Zr3PtPdNiSi3 (P-62m, #189) by MACE-MPA-0 (machine-learned potential) (remark: without LO-TO splitting) → highest optical phonon frequency at Γ 300 cm⁻¹
Cu4CrTe3Se (Cm) by MACE-MPA-0 (machine-learned potential) → average volume per atom 23.0 A^3/atom
BiTiF6 (R-3), +0.75% uniaxial strain along [0001] by DFT (r2SCAN) → total magnetic moment per atom 0.12 Bohr magnetons per atom
C14H14PtO16 (P-1, #2) by rVV10 → K_0 25 GPa
NbRu2Zn (Fm-3m, #225) by DFT (PBEsol) → electronic DOS in a window of about ±0.2 eV centered on the Fermi energy 0.873 states/eV per atom, mean magnitude of the group velocity on the Fermi surface 3.550 10⁵ m/s
Co3CuAl4 (P2/m), +2.4% uniaxial strain along [001] by DFT (r2SCAN) → average volume per atom 12.0 A^3/atom
fcc Ar (Fm-3m) by r2SCAN+D4+SOC → average volume per atom 37.6 A^3/atom
Co4AgRu5 (P4/mmm, #123) by DFT (r2SCAN) (remark: doubtful) → average volume per atom 12.9 A^3/atom
Sr2CoCuP2 (P-6m2, #187) by DFT (PBEsol) → computed energy band gap 0.00 eV
CaSnS2 (Fd-3m, #227) by mBEEF (remark: doubtful: it includes the strain energy of another functional's geometry) → energy relative to the ordered P4/mmm structure 46.97 meV atom⁻¹
Pt2ZnPb2 (P-3m1, #164), lattice fixed to that of Pt2ZnGa2 by HISS+SOC → computed energy band gap 0.00 eV
SrPdP (P6_3/mmc, #194) by AM05 → formation energy per atom -0.99 eV atom⁻¹
Cu5Al4 (I4/mmm) by MACE-MPA-0 (machine-learned potential) (remark: without LO-TO splitting) → highest optical phonon frequency at Γ 297 cm⁻¹
Ga2O3 (P6_3/mmc, #194) by BEEF-vdW → computed direct band gap 1.845 eV [experiment: Ga2O3 (β, C2/m): smallest direct gap = 4.9 eV (ARPES)]
C3H12AlN (R3m, #160) by MGGAC → conduction-band effective mass 1.61 m_0
Sc6AsN5 (P31m, #157), +1% equibiaxial strain in (0001) by DD-r2SCANH → computed direct band gap 2.998 eV
C12H6N2O2S (P2_1/c, #14), at 6 GPa by HSE06+D3 → computed energy band gap 2.44 eV
LaSeF (P6_3/mmc, #194), ε_biax = +2% in the (0001) plane, all other strains zero by HSE06@PBE → computed energy band gap 2.85 eV [experiment: unstrained LaSeF (P63/mmc): band gap = 2.81 eV (powder, diffuse reflectance)]
COSe (R3m), at 2 GPa by HSE06+D3 → volume change -20.90 %
GaAl7Sb2As6 (Pm, #6) by OFR2 (remark: doubtful: it includes the strain energy of another functional's geometry) → formation energy per atom -0.43 eV atom⁻¹
RbSrRhF6 (F-43m, #216) by hybrid DFT (HSE06) → computed direct band gap 4.707 eV
rock-salt TlCl, +1% equibiaxial strain in (110) by PET-OMat-S (machine-learned potential) (remark: without LO-TO splitting) → highest optical phonon frequency at Γ 61 cm⁻¹ [experiment: unstrained TlCl (CsCl type, Pm-3m): zone-centre TO phonon = 63.7 cm⁻¹]
CoPtAl2 (P21) by BEEF-vdW → total magnetic moment per atom 0.20 Bohr magnetons per atom
FeSbO4 (I4_1md, #109), ε_biax = +2.4% in the (001) plane, all other strains zero by PET-OMat-S (machine-learned potential) → elastic strain energy 13.80 meV atom⁻¹, average in-plane normal stress (+ tensile, − compressive) 7.472 GPa
MgTiCl6 (P-3) by DFT (LDA) (remark: doubtful: it includes the strain energy of another functional's geometry) → formation energy per atom -1.84 eV atom⁻¹
PdLi6 (R-3m, #166) by DFT (r2SCAN) → electronic DOS in a window of about ±0.2 eV centered on the Fermi energy 0.337 states/eV per atom
PS3F (Pc, #7) by rev-vdW-DF2 → directionally averaged hole effective mass (harmonic mean) 1.114 m_0
Mn2CuIn (F-43m, #216) by DFT (PBEsol) → formation energy per atom 0.18 eV atom⁻¹
MgCN2 (R-3m), -3% uniaxial strain along [0001], other dimensions held by hybrid DFT (HSE06) → computed energy band gap 5.41 eV
Os2Fe4GaSn (Amm2, #38) by rVV10 (remark: doubtful: it includes the strain energy of another functional's geometry) → formation energy per atom 0.20 eV atom⁻¹
Ba2PbS3 (P-3m1, #164) by PET-OMAD-S (machine-learned potential) → G_VRH 23.83 GPa, E_Hill 61.23 GPa, C11 77.35 GPa, C12 27.13 GPa, C13 37.82 GPa, C33 66.78 GPa
Mn2Pt3Ni2 (R3m) by DFT (PBEsol) → formation energy per atom 0.01 eV atom⁻¹